Calculated properties

Formula	Symmetry	Case	Functional	Remark	Result	experimental value
Li2PdAl	F-43m	-	optB88-vdW	-	D(EF) 0.376 states/eV per atom; ⟨vF⟩ 8.367 10⁵ m/s	-
CoPt	Pm-3m, No. 221	-	LAK	-	volume per atom 14.5 Å³/atom	CoPt (P4/mmm): volume = 13.34 Å³/atom (diffraction)
antifluorite dilithium selenide	-	-	PBE	-	theoretical minimum direct energy gap 3.373 eV	-
B2NP	Cm, No. 8	biaxially strained by +1.5% in the (001) plane	GFN1-xTB (tight binding)	-	average electron effective mass 0.72 m_e	-
GeSb2SeTe3	-	2D form, +1% uniaxial strain along the shortest lattice vector	PBEsol	-	strain energy 0.467 meV/atom; 2D uniaxial stress σ (positive in tension) 0.883 N/m	-
2H-WSe2	P63/mmc	+2% biaxial strain in the (0001) plane, other dimensions held	LDA	-	strain energy 11.69 meV/atom; ⟨σ∥⟩ (tension positive) 4.624 GPa	-
WTi3O8	C222, No. 21	biaxially strained by +3% in the (010) plane	SevenNet-l3i5 (machine-learned potential)	-	strain energy 16.26 meV/atom; ⟨σ∥⟩ (tension positive) 7.250 GPa	-
InAl2GaSe6	Cm, No. 8	-	SevenNet-0 (machine-learned potential)	doubtful: it relaxed to a cell whose proportions differ from the given one's by over 8%	bulk elastic modulus 13 GPa	-
InAlHf2O6	P4/mmm, No. 123	in the unit cell of LiAlHf2O6	r²SCAN	-	theoretical bandgap 0.00 eV	-
Ge2InSbTe5	Cm, No. 8	in the unit cell of Ge2BiSbTe5	PBE	doubtful	density of states within about 0.2 eV of the Fermi energy 0.157 states/eV per atom	-
ScInAlN3	P-3m1, No. 164	P-3m1 atomic arrangement with 17% mixed pairs	r²SCAN	-	volume per atom 10.8 Å³/atom	-
Ge2Si	Imm2, No. 44	-	PW91	-	theoretical bandgap 0.54 eV	-
SbTe2	P-3m1, No. 164	in the unit cell of NiTe2	rev-vdW-DF2	-	theoretical bandgap 0.00 eV	-
As2Te3 (diarsenic tritelluride)	-	2D form, in-plane strain: +0.8%, biaxial	LDA+SOC	-	ionization potential 5.00 eV	-
Fe4Co5Ni	P4/mmm, No. 123	+1.5% uniaxial strain parallel to [100]	PBEsol	-	theoretical bandgap 0.00 eV	-
ZrTi3Nb2N6	P4/mmm, No. 123	+3% uniaxial strain parallel to [100]	r²SCAN	-	density of states within about 0.4 eV of the Fermi energy 0.445 states/eV per atom; strain energy 11.17 meV/atom; σ_uniaxial (tensile > 0) 11.37 GPa	-